DFT results

1. CI3F3Si in C2/m, at 4.5 GPa: rVV10 theoretical bandgap energy 2.12 eV
2. Ga7InSe7S in No. 156: rev-vdW-DF2 electron effective mass m* 0.10 mₑ
3. CoCuSb3 in P63mc: MACE-MPA-0 (machine-learned potential) G_Hill 22.90 GPa, isotropic Young's modulus in the Voigt–Reuss–Hill (VRH) scheme 63.12 GPa, elastic modulus C11 116.7 GPa, elastic modulus C12 70.60 GPa, elastic modulus C13 72.76 GPa, elastic modulus C33 110.6 GPa
4. TaTi in P4/nmm, +3% biaxial strain in the (100) plane: EAM (force field) E(ε) − E(0) 12.18 meV/atom, average in-plane stress (tensile positive) 3.687 GPa
5. Ag5LaS4 in No. 12: PET-OMAD-S (machine-learned potential) minimum optical phonon frequency ω_min at the Γ point (imaginary modes negative) -42.32 1/cm
6. HfCu in No. 221: DFT-PBEsol bulk elastic modulus 142 GPa
7. Ta2Co3Ag2 in R3m: EAM (force field) minimum optical phonon frequency ω_min at the Γ point (imaginary modes negative) 26.01 1/cm
8. Li4Zn5 in I4/mmm: DFT-PBEsol theoretical bandgap energy 0.00 eV
9. IrBi2 in C2/m: AM05 density of states within about 0.2 eV of the Fermi energy 0.515 states/eV per atom
10. CdPb3Se4 in No. 139: DFT-PBEsol atomic volume 27.0 Å^3/atom
11. TiWB2 in Amm2: DFT-PBEsol formation energy per atom -0.84 eV per atom
12. Au2VNb2 in No. 139: RPA@r²SCAN formation energy per atom -0.13 eV per atom
13. Pd4Ca2As3Sb in No. 115: PET-OMat-S (machine-learned potential) minimum optical phonon frequency ω_min at the Γ point (imaginary modes negative) 42.68 1/cm
14. AgPdNb in No. 107: rSCAN formation energy per atom 0.01 eV per atom
15. Ir3Pt in I4/mmm: DFT-r2SCAN density of states within about 0.2 eV of the Fermi energy 1.136 states/eV per atom
16. Sn2Cu3Pd3 in No. 47: DFT-r2SCAN density of states within about 0.2 eV of the Fermi energy 0.392 states/eV per atom, G_Hill 36.30 GPa, isotropic Young's modulus in the Voigt–Reuss–Hill (VRH) scheme 100.7 GPa, VRH Poisson's ratio 0.388, isotropic aggregate V_P 4.378 km s⁻¹, transverse sound velocity v_t of the polycrystalline aggregate 1.875 km s⁻¹
17. NaCs3Te4 in No. 71, +0.8% uniaxial strain along [001]: SCAN+rVV10 theoretical bandgap energy 0.51 eV
18. CZSiS (Cu2ZnSiS4) in No. 31, +1.5% uniaxial strain along [010]: MACE-MPA-0 (machine-learned potential) atomic volume 18.6 Å^3/atom; vs lab value: unstrained Cu2ZnSiS4 (Pmn21): volume = 18.26 Å³/atom (296 K, diffraction)
19. Cu2Co in No. 164, +3% biaxial strain in the (0001) plane, other dimensions held: DFT-r2SCAN density of states within about 0.2 eV of the Fermi energy 0.587 states/eV per atom, average electron speed at the Fermi level 4.995 10⁵ m/s, spin polarization near the Fermi level -53.15 %, largest atomic spin magnetic moment 2.007 μ_B
20. TeO2F2 in No. 123: rMGGAC theoretical minimum direct band gap 3.094 eV
21. Co3MoSi5 in No. 156, on the lattice of MoPt3Si5: DFT-HSE06 theoretical bandgap energy 0.00 eV
22. Li2RbBrCl2 in No. 71, -0.8% uniaxial strain along [010]: DFT-HSE06 theoretical minimum direct band gap 6.147 eV
23. W2TiTa in No. 225: vdW-DF2 (remark: without LO-TO splitting) top zone-centre optical mode 240 1/cm
24. Cr3Si-type PtMo3, +2% biaxial strain in the (001) plane, other dimensions held: DFT-PBEsol density of states within about 0.2 eV of the Fermi energy 1.092 states/eV per atom, E(ε) − E(0) 23.87 meV/atom, average in-plane stress (tensile positive) 12.19 GPa
25. 27H-carborundum in No. 156, +0.5% uniaxial strain along [11-20]: r²SCAN+D4 atomic volume 10.3 Å^3/atom; vs lab value: unstrained SiC (R3m): volume = 10.36 Å³/atom (diffraction)
26. Mg3CdZn3O7 in R3m, +1.2% biaxial strain in the (0001) plane: DFT-r2SCAN lattice constant a 3.299 Å, c 56.22 Å, crystal density 4.638 g/cm^3, mean nearest-neighbour distance 1.984 Å, shortest O–X distance (X in the first shell) 1.953 Å, longest O–neighbour distance in the first coordination sphere 2.219 Å
27. WRhPtPd in P4mm: PET-OMat-S (machine-learned potential) elastic modulus C44 99.79 GPa, highest Γ-point phonon frequency of the simulation cell 208.1 1/cm, VRH Poisson's ratio 0.311, isotropic aggregate V_P 4.646 km s⁻¹, transverse sound velocity v_t of the polycrystalline aggregate 2.431 km s⁻¹, elastic Debye temperature θ_D 326.5 K
28. SnIn2PbO6 in No. 148, at 6 GPa: DFT-r2SCAN atomic volume 15.0 Å^3/atom
29. SnPb2S3 in No. 71, started as Immm: SevenNet-0 (machine-learned potential) formation energy per atom -0.49 eV per atom
30. GaAlNAs in No. 25, Pmm2 order with 44% unlike pairs: DFT (LDA) (remark: doubtful: it includes the strain energy of another functional's geometry) formation energy per atom -0.45 eV per atom
31. La3BiSe2 in P-3m1: PET-OMat-S (machine-learned potential) bulk elastic modulus 59 GPa
32. BaLiBi in P63/mmc, +3.6% shear strain between [0001] and [1-100]: GW (G0W0 from HSE06) theoretical minimum direct band gap 1.349 eV